- VWCP [R3m, no. 160]: PET-OMAD-S (machine-learned potential) elastic stiffness coefficient c44 71.98 GPa, Poisson's ratio (Voigt–Reuss–Hill average) 0.343, vL (polycrystal) 5.869 km s⁻¹, polycrystalline shear wave velocity 2.872 km s⁻¹, θD from elastic constants 421.2 K
- K4HgP2 [R-3m, no. 166]: HSE06@PBE calculated VBM–CBM gap 1.65 eV
- Ba2CaB2O6 [C2/m, no. 12], -3% biaxial strain in the (001) plane: DFT-PBEsol length of lattice vector a 9.366 Å, length of lattice vector b 5.261 Å, lattice parameter c 6.683 Å, mass per unit volume 4.901 g/cc, mean nearest-neighbour distance 1.702 Å, shortest O–neighbor distance in the first coordination shell 1.379 Å [expt.: Ba2CaB2O6 (C2/m): a = 9.636, b = 5.432, c = 6.635 Å (crystal structure determination by diffraction, on the paper's own axes)]
- Ga2AlN3 [I-4m2, no. 119], +4.5% shear strain between [100] and [001]: DFT-PBEsol lowest optical phonon frequency at Γ (imaginary shown as negative) 172.4 cm^-1, relative permittivity εr (electronic contribution, averaged over directions) 5.431, directionally averaged long-wavelength refractive index 2.331
- L12 ScAl3 [Pm-3m]: DFT (LDA) bulk elastic modulus 93 GPa [expt.: bulk modulus 91.5 GPa (L12 ordered cubic, 298 K)]
- Sn2Si3 [Cm], -1% biaxial strain in the (001) plane: DFT-PBEsol total energy per atom referenced to zero strain 1.930 meV/atom, half-trace of the in-plane stress tensor (compression negative) -1.236 GPa
- cubic BaZrO3 [Pm-3m], at 8 GPa, started as R3m: DFT-PBE calculated VBM–CBM gap 3.23 eV [expt.: BaZrO3 (Pm-3m) at ambient pressure: band gap 4.93 eV (powder, diffuse reflectance)]
- ordered In0.5Ga0.5Se, sheet: DFT-r2SCAN calculated minimum direct band gap 2.014 eV
- Mg5ZnO6 [C2/m, no. 12], -0.75% biaxial strain in the (010) plane: DFT-PBE total energy per atom referenced to zero strain 1.342 meV/atom, half-trace of the in-plane stress tensor (compression negative) -2.702 GPa
- ordered In0.5Sc0.5N [P-4m2, no. 115], +0.5% biaxial strain in the (001) plane: PBE0 calculated VBM–CBM gap 3.07 eV
- PbSrTi2O6 [P4/mmm], at 10 GPa: WC harmonic mean of the directional hole effective masses 0.470 m_0
- La3Co2 [R-3, no. 148]: BLYP DOS near EF (about ±0.4 eV) 1.231 states/eV per atom